## Ti2VCN2 (P-3m1), under uniaxial strain of -1.6% in the [0001] direction
DFT (PBE) results
remark: doubtful
average transverse strain: 0.403 %

## TaW6 (C2/m)
DFT (PBEsol) results
volume: 15.9 Å3/atom

## IrNiSi4 (R-3m)
DFT-LDA results
remark: doubtful: it includes the strain energy of another functional's geometry
formation energy per atom: -0.50 eV/atom

## ordered PbHf0.5Ti0.5O3 (Pmm2)
DFT (PBE) results
lowest zone-centre optic mode frequency (negative when imaginary): -45.45 1/cm
mean electronic dielectric constant ε∞: 6.291
n_avg (long-wavelength limit, mean over directions): 2.508

## ordered Ta0.25Nb0.75Co2 (P-4m2), -2% equibiaxial strain in (001)
DFT-LDA results
density of states N(E) averaged over approximately EF ± 0.4 eV: 1.403 states/eV per atom
E_strained − E_unstrained: 13.66 meV atom⁻¹
mean in-plane stress (negative in compression): -9.226 GPa

## Al3PAs2 (P3m1), under uniaxial strain of -3% in the [11-20] direction
PBE0 results
theoretical min. direct gap: 3.386 eV

## TiSi3O8 (P3m1)
DFT (PBEsol) results
harmonic average of the effective mass of holes over crystal directions: 1.473 m0

## ordered Ga0.75Al0.25P (P3m1), under uniaxial strain of +1% in the [0001] direction
DFT (PBEsol) results
unit cell dimension a: 3.832 angstrom
unit-cell parameter c: 12.77 angstrom
ρ: 3.680 g/cm3
avg. NN distance rNN: 2.357 angstrom
minimum distance from P to its nearest neighbors: 2.356 angstrom
distance from phosphorus to the furthest atom in its first coordination sphere: 2.389 angstrom

## ZnGeTe2 (P4/mmm)
DFT (PBEsol) results
theoretical energy gap: 0.00 eV

## Ti4In2CN (P-3m1), under uniaxial strain of +1.5% in the [11-20] direction
DFT (PBEsol) results
volume: 14.5 Å3/atom

## Mn2PtNi5 (P4/mmm), under uniaxial strain of -2% in the [100] direction
DFT (PBEsol) results
density of states N(E) averaged over approximately EF ± 0.2 eV: 1.078 states/eV per atom
near-EF spin polarization: 12.99 %
maximum local spin moment: 3.218 Bohr magnetons
E_strained − E_unstrained: 2.527 meV atom⁻¹
uniaxial stress σ (positive in tension): -3.416 GPa

## Hf3CrN4 (Pm-3m)
DFT (PBEsol) results
volume: 11.0 Å3/atom

## ordered Mg0.75Zn0.25O (Cmmm), under uniaxial strain of -2.4% in the [010] direction
HSE06@PBE results
theoretical energy gap: 5.03 eV

## MgZrN2 (Ima2)
DFT (PBE) results
remark: doubtful: it includes the strain energy of another functional's geometry
formation energy per atom: -0.89 eV/atom

## double perovskite Ba2FeWO6 (Fm-3m)
MACE-MPA-0 (machine-learned potential) results
speed of sound (longitudinal, polycrystalline): 4.448 km/s
transverse sound velocity vt of the polycrystalline aggregate: 1.643 km/s
θD^el: 228.1 K

## Al6N5P (P3m1), -2% equibiaxial strain in (0001)
PET-MAD-S 1.6 (machine-learned potential) results
E_strained − E_unstrained: 9.689 meV atom⁻¹
mean in-plane stress (negative in compression): -6.813 GPa

## P-gold(I) bromide
r²SCAN+rVV10 results
volume: 27.4 Å3/atom
measured: volume = 28.02 Å³/atom (diffraction)

## L12 Fe3Pt (Pm-3m), at 3 GPa
DFT (PBEsol) results
density of states N(E) averaged over approximately EF ± 0.2 eV: 1.036 states/eV per atom
average electron speed at the Fermi level: 3.015 10⁵ m/s
near-EF spin polarization: -64.94 %
maximum local spin moment: 2.763 Bohr magnetons
measured: Fe3Pt (Pm-3m) at ambient pressure: ordered moment = 2.7 μB (for Fe)

## ordered Hf0.5Zr0.5SiO4 (I-4m2), -1.5% equibiaxial strain in (001)
HSE06@PBE results
theoretical energy gap: 7.08 eV

## TaMo2S3Se3 (P3m1)
SevenNet-l3i5 (machine-learned potential) results
remark: doubtful: it includes the strain energy of another functional's geometry
formation energy per atom: -0.78 eV/atom

## PbTaNb2O6 (Amm2)
DFT-LDA results
ρ: 8.983 g/cm3
avg. NN distance rNN: 2.048 angstrom
unit cell dimension a: 2.842 angstrom
lattice parameter b: 11.91 angstrom
unit-cell parameter c: 7.316 angstrom

## BiSb3S3Te3, two-dimensional structure, biaxial strain ε∥ = +6%
PET-OMat-S+D3(BJ) (machine-learned potential) results
E_strained − E_unstrained: 41.51 meV atom⁻¹
average in-plane stress σ2D (+ tensile, − compressive): 3.256 N/m

## TiIn3O6 (R3), under uniaxial strain of +2.4% in the [11-20] direction
DFT (PBEsol) results
net magnetization: 0.04 μ_B/atom

## CoCu3 (P63/mmc)
r2SCAN meta-GGA results
density of states N(E) averaged over approximately EF ± 0.2 eV: 0.680 states/eV per atom
near-EF spin polarization: -57.35 %
maximum local spin moment: 1.822 Bohr magnetons

## ordered Zr0.5Hf0.5Si2 (F222)
DFT (PBE) results
formation energy per atom: -0.54 eV/atom

## K2Au2GeSe4 (Fddd)
r2SCAN meta-GGA results
volume: 28.6 Å3/atom

## ordered Hf0.25Zr0.25Ti0.5Re2 (P3m1)
PET-OMat-S (machine-learned potential) results
incompressibility: 255 GPa

## KCuZrS3 (Cmcm)
PET-OMAD-S+D3(BJ) (machine-learned potential) results
volume: 19.5 Å3/atom

## LaCuOS (lanthanum copper oxysulfide) (P4/nmm), under uniaxial strain of +1.5% in the [110] direction
HSEsol results
theoretical min. direct gap: 2.781 eV
measured: unstrained LaCuOS (ZrCuSiAs type, P4/nmm): band gap = 3.1 eV

## bcc hafnium, pressurized to 2 GPa
revPBE results
volume: 22.3 Å3/atom
measured: Hf (P63/mmc) at ambient pressure: volume = 22.35 Å³/atom (diffraction)

## Hf3Zr2C4N (R3m)
DFT (PBEsol) results
density of states N(E) averaged over approximately EF ± 0.2 eV: 0.161 states/eV per atom

## LuYIn4Ga2 (Pmm2), +2% biaxial strain in the (001) plane
DFT (PBEsol) results
unit cell dimension a: 4.458 angstrom
lattice parameter b: 4.539 angstrom
unit-cell parameter c: 8.768 angstrom
ρ: 8.074 g/cm3
avg. NN distance rNN: 3.098 angstrom
minimum distance from Y to its nearest neighbors: 3.078 angstrom